ordered Sn0.5Ge0.5 (space group No. 44) (+2% biaxial strain in (010), no Poisson relaxation) was studied in LDA (remark: doubtful), where its density of states within about 0.2 eV of the Fermi level equals 0.144 states/eV per atom.

GaAlCO (space group No. 186) (at the lattice parameters of InAlCO) was studied in PBEsol (remark: without LO-TO splitting), where its highest zone-center phonon equals 693 cm-1.

Within revPBE, wurtzite CdTe (space group No. 186) ((0001) biaxial strain, ε = +2%) is found to have a calculated band gap of 0.55 eV. Experiment gives CdTe (P63mc) a band gap of 1.47 eV (film, UV-Vis absorption).

Within PBEsol, B1 NbC (remark: without LO-TO splitting) is found to have a highest zone-center phonon of 541 cm-1. In experiments on NbC (Fm-3m), the zone-centre TO phonon is 17 THz (zone-centre optical mode, TO and LO not distinguished).